First-principles data

| Crystal | Symmetry | Case | Method | Remark | Calculated band gap [eV] | observed |
|---|---|---|---|---|---|---|
| RbO2Cl | Cmcm | - | HSE06 | - | 4.3 | - |
| VZn2 | P6/mmm | on the lattice of VCu2 | HSE06 | - | 0.0 | - |
| RhGaS | Pmn21 | uniaxial strain ∥ [010]: +2%, transverse dimensions constant | HISS | - | 1.1 | - |
| ZrTi2AgN | P4/mmm | - | vdW-DF3-opt2 | - | 0.0 | - |
| HfIrRh2 | P4/mmm | - | HSE06 | - | 0.0 | - |
| Ir4Bi4Se3S | R3 | - | HSE06 | - | 1.2 | - |
| Cs2SeF2Cl4 | I4/mmm | +2.25% uniaxial strain parallel to [110] | r²SCAN+SOC | - | 2.8 | - |
| Mn2PtGe | P4/mmm | - | HSE03 | - | 0.0 | - |
| Hf2Ge | I4/mcm | -1% uniaxial strain parallel to [110] | r²SCAN+SOC | - | 0.0 | unstrained Hf2Ge (I4/mcm): band gap = 0 eV (metallic, no gap) |
| NaLaIn2Cl6 | R3 | - | HSE06 | - | 4.7 | - |
| YMoN3 | Ama2 | - | HSE06 | - | 2.0 | - |
| NaBaAs | F-43m | - | PBEsol | - | 0.9 | - |
| Mg2CdZn2O5 | R3m | - | PBEsol0 | - | 3.1 | - |
| LiNbO2 | P63/mmc | - | PBEsol+DMFT | - | 1.8 | - |
| Sr2CrNbO6 | C2/m | +3% uniaxial strain parallel to [010] | CAM-B3LYP | not the ground state | 6.6 | unstrained Sr2CrNbO6 (Fm-3m): band gap = 2.36 eV (diffuse reflectance) |
| SnGeS4 | Pc | - | DD-PBE0 | - | 3.3 | - |
| Sn4Pb | I4/m | - | LDA | - | 0.0 | - |
| TaSn | I4/mmm | - | HISS | - | 0.0 | - |
| BiTeF | P3m1 | +0.8% uniaxial strain parallel to [11-20] | r²SCAN0 | - | 2.4 | - |
| Cu2Se | P43212 | - | PBEsol | - | 0.3 | Cu2Se (α, Fm-3m): band gap = 1.25 eV |
| ZnZr | P4/nmm | - | HSE06 | - | 0.0 | - |
| Sr2BaGa | P4mm | - | HSE06 | - | 0.0 | - |
| PdNiGe2 | Pmc21 | in the CoNiGe2 lattice | r²SCAN+rVV10 | - | 0.0 | - |
| KRhSe2 | P-3m1 | - | LDA | - | 0.7 | - |
| ZnSiO3 | Ibam | - | PBEsol | - | 3.5 | - |
| CO2 | C2 | -3% biaxial strain in the (001) plane, other dimensions held | DD-r²SCANH | - | 12.6 | - |
| LiHfPtAl | F-43m | - | GW (G0W0@HSE06) | - | 2.0 | - |
| Hf2V2CN3 | Pmm2 | - | rVV10 | - | 0.0 | - |
| CaMgAsCl | R-3m | at a pressure of 3 GPa | LDA (VWN) | - | 1.8 | - |
| GaAl3As2PSb | Pm | - | PBEsol | - | 0.2 | - |
| SrLaPSe | R3m | +1.6% biaxial strain in the (0001) plane, other dimensions held | HSE06 | - | 1.7 | - |
| Sr2Mn2OSe2F2 | I4/mmm | at 12 GPa | HSE12s | - | 2.8 | - |